Calculated properties

According to PET-OMat-S (machine-learned potential), ScPdSn2 (space group P4/nmm) has a volume of 21.3 Å³ per atom.
At the DFT (PBEsol) level, rhombohedral Pb2CdSnTe4 (space group R3m, No. 160) shows a volume of 31.1 Å³ per atom.
At the SevenNet-0 (machine-learned potential) level, tetragonal La5CSe4 (space group I4, No. 79) shows a volume of 27.0 Å³ per atom.
Measurements on C10H5ClO3 (P-1) at ambient pressure find a volume of 10.95 Å³/atom (100 K, diffraction). According to r2SCAN+D3(BJ), C10H5ClO3 (space group P-1) (at 2 GPa) has a volume of 9.6 Å³ per atom.